Crystal  Space group  Case  Method  Remark  Result  experiment
orthorhombic SiO₂(0 1 0) surface  Pna2₁  film thickness 14.2 Å  r²SCAN  -  calculated E_g 4.51 eV  bulk SiO2 (phase not stated): band gap = 9.0 eV (300 K)
L12 InLa₃(1 1 1) surface  -  film thickness 11.7 Å  PET-OMat-S (machine-learned potential)  -  surface formation energy 0.60 J/m^2  -
rhombohedral AlInNSb  R3m  neutral In-on-Al antisite defect, 28 atoms/cell  GGA-PBEsol  -  electronic density of states near the Fermi level (within about 0.4 eV) 0.263 states/eV per atom  -
alpha-PbO  -  Ga on the Pb site, 1 of 16 replaced  DFT-LDA  -  calculated max. energy gap near E_F 1.163 eV; calculated occupied-unoccupied gap 0.173 eV  PbO (P4/nmm): band gap = 1.94 eV (an indirect gap, at 300 K, by optical absorption, on a single crystal)
zinc-blende ScN(1 1 0) surface  F-43m  film thickness 5.1 Å  r²SCAN  -  EA 2.10 eV  -
FeB-type LaSi(0 1 0) surface  Pnma  film thickness 7.9 Å  PBE+D4  -  work function Φ 2.88 eV  -
Au  -  (001)-oriented film, thickness ~12 Å, Ta replacing the outermost Au atoms  PBE+SOC  -  work function Φ 4.76 eV  -
rhombohedral Pt₃SSe₅  R3  freestanding sheet, 1 monolayer  r2SCAN+rVV10  -  calculated smallest valence-to-conduction band gap at the same k-point 1.760 eV  -
trigonal Zn₅MgO₆  P31m  -  optB88-vdW  -  formation enthalpy -2.04 eV/atom  -
monoclinic ScYCl₂  P2/m  freestanding sheet, 1 monolayer  PBE+D3(BJ)  -  work function Φ 4.54 eV  -
orthorhombic Ni₃CoSi₈  Pmmm  Zn on the Ni site (site 2 of 2), 1 of 6 replaced  PET-OMat-S (machine-learned potential)  -  ΔE_sub 2.96 eV  -
Mo3SeS5  Cm  sheet, 1 layer  vdW-DF-cx  doubtful  ionization energy 5.76 eV  -
monoclinic MgCaH₄  P2₁/m  -  GGA-PBE  -  calculated smallest valence-to-conduction band gap at the same k-point 3.147 eV  -
perovskite MgCNi₃  -  neutral Mg vacancy, 35 atoms/cell  r²SCAN  -  net spin magnetic moment per cell 6.018 μB; largest on-site spin moment 0.288 μB  -
orthorhombic ZnCdMgO₃(1 0 0) surface  Imm2  film thickness 5.0 Å  DFT-LDA  -  calculated smallest valence-to-conduction band gap at the same k-point 1.103 eV  -
HfZr2SiO8  I-4  neutral Si-on-Zr antisite (4-fold site), 24-atom cell, from the pure elements  MACE-MPA-0 (machine-learned potential)  -  E_f 2.94 eV  -